DFT results

Calculations on Sr2CaMoO6 (Fm-3m) with PBEsol yield a lattice constant a of 8.223 Å, a density of 4.864 g/cm³, a mean distance to the nearest neighbour of 2.137 Å, a shortest distance from O to its first shell of neighbours of 1.905 Å and a longest distance from O to its first shell of neighbours of 1.905 Å.
With PBEsol, we obtain for CuAu-type PtNi (at 16 GPa) a volume of 12.1 Å³/atom.
With PBEsol, we obtain for GeSi3C3Sn (P3m1) a volume of 13.9 Å³/atom.
With LDA, we obtain for Ir3CuAl12 (Pmm2) (at 5 GPa) a calculated band gap of 0.00 eV.
With r2SCAN, we obtain for AlInGa6Sb6As2 (Imm2) (-2.4% uniaxial strain along [010]) an energy relative to the unstrained cell of 4.369 meV/atom and a uniaxial stress, positive in tension of -2.145 GPa.
With r2SCAN, we obtain for CrFeCoZn (F-43m) (remark: doubtful: it includes the strain energy of another functional's geometry) an energy of formation of 0.14 eV/atom.
Calculations on Cd2Zn2S3Se (P3m1) with PBE yield an energy of formation of -0.73 eV/atom.
With Stillinger-Weber (force field), we obtain for ZnTe (P6_3mc) a volume of 28.4 Å³/atom. As measured, ZnTe (F-43m) has a volume of 28.22 Å³/atom (diffraction).
Calculations on SnSiO4 (P2) (-1.5% uniaxial strain along [100]) with PBEsol (remark: doubtful) yield a hole mass (harmonic mean over directions) of 5.235 m_e.
With HSE06+D3(BJ), we obtain for PbZnSeTe (R3m) a calculated band gap of 1.14 eV.
Calculations on CsPbI2Br (Pmmm) (started as P21/m) with SCAN yield a calculated band gap of 2.42 eV.
With SevenNet-l3i5+D3(BJ) (machine-learned potential), we obtain for HfF2I2 (Cmmm) (+1.6% uniaxial strain along [100]) an energy relative to the unstrained cell of 3.728 meV/atom and a uniaxial stress, positive in tension of 2.367 GPa.
With PBE, we obtain for HfZrAs2P2 (Pm) (+1.2% uniaxial strain along [100]) a lattice constant a of 6.757 Å, a lattice constant b of 3.599 Å, a lattice constant c of 8.899 Å, a density of 7.390 g/cm³, a mean distance to the nearest neighbour of 2.653 Å and a shortest distance from As to its first shell of neighbours of 2.562 Å.
With PBEsol, we obtain for YScInN3 (I4mm) a hole mass (harmonic mean over directions) of 0.378 m_e.
Calculations on zinc-blende MgO (on the lattice of ZnO) with HSE06 yield a calculated smallest direct gap of 5.321 eV. When unstrained MgO (Fm-3m) is measured, the band gap is 7.8 eV (direct).
Calculations on rhombohedral BaTiO3 (R3m) (-0.8% biaxial strain in the (10-10) plane) with PBE yield a volume of 13.4 Å³/atom. Experiment gives unstrained BaTiO3 (R3m) a volume of 12.84 Å³/atom (diffraction).
Calculations on Al2CS (R3m) (+2% uniaxial strain along [11-20], other dimensions held) with PBE yield a lowest optical phonon at the zone centre (negative if imaginary) of 149.5 cm⁻¹.
With LDA, we obtain for WMo (Cmme) (+1.6% biaxial strain in the (001) plane) a volume of 15.6 Å³/atom.
With PBE, we obtain for 2H-CuInO2 (P63/mmc) (remark: without LO-TO splitting) a top optical phonon of 674 cm-1. In the lab, CuInO2 (3-layer polytype, R-3m) shows a highest zone-centre phonon of 678 cm⁻¹ (powder, Raman).
With HSEsol, we obtain for AlSi2TaO8 (I-4m2) a calculated band gap of 5.62 eV.
With PBE, we obtain for V3Ga2C (P4_132) a net moment of 0.00 μB/atom.
Calculations on LaCuPS (P4/nmm) with PBEsol yield a density of states within about 0.2 eV of the Fermi level of 0.223 states/eV per atom.
With HSE06, we obtain for cuprite (Cu2O) a calculated smallest direct gap of 2.213 eV. Experimentally, it has a band gap of 2.1 eV (cuprite).
Calculations on SrRuO3 (I4/mcm) (+2.4% uniaxial strain along [110], other dimensions held) with LDA yield a density of states within about 0.2 eV of the Fermi level of 0.828 states/eV per atom, a spin polarisation near the Fermi level of -13.06 %, a largest spin moment on one atom of 0.540 μB and a uniaxial stress, positive in tension of 6.350 GPa. Experiment gives unstrained SrRuO3 (perovskite, Pnma) an ordered moment of 1.4 μB (for Ru, neutron diffraction).
With GFN1-xTB (tight binding), we obtain for 21R-SiC (R3m) (+0.75% uniaxial strain along [1-100]) (remark: doubtful) a mean electron mass of 0.57 m_e. In experiments on unstrained SiC (phase not stated), the electron mass is 0.6 m_e.
Calculations on YScSn (I4/mmm) with PET-OMat-S (machine-learned potential) (remark: without LO-TO splitting) yield a top optical phonon of 219 cm-1.
Calculations on wurtzite ZnSe (P6_3mc) with PBE0@PBE yield a calculated band gap of 2.93 eV. In experiments on it, the band gap is 2.83 eV (wurtzite).
With MACE-MPA-0 (machine-learned potential), we obtain for AuCrO2 (R-3m) a volume of 12.8 Å³/atom.
With WC, we obtain for a free-standing 2D crystal of WTe2 (+1.5% uniaxial strain along a shortest lattice vector) a hole mass (harmonic mean over directions) of 0.412 m_e.
With MACE-MPA-0 (machine-learned potential), we obtain for BaAl2PbO6 (P4/mmm) an elastic constant C44 of 63.91 GPa, a Poisson's ratio (Hill average) of 0.329, a longitudinal speed of sound in a polycrystal of 5.328 km/s, a transverse speed of sound in a polycrystal of 2.690 km/s and an elastic Debye temperature of 393.9 K.
Calculations on Fe3PdNi2 (C2/m) (+1% biaxial strain in the (001) plane) with PBEsol yield a net moment of 1.59 μB/atom.
Calculations on Al3B3N4As2 (P3m1) with PET-OMAD-S+D3(BJ) (machine-learned potential) (remark: without LO-TO splitting) yield a top optical phonon of 1144 cm-1.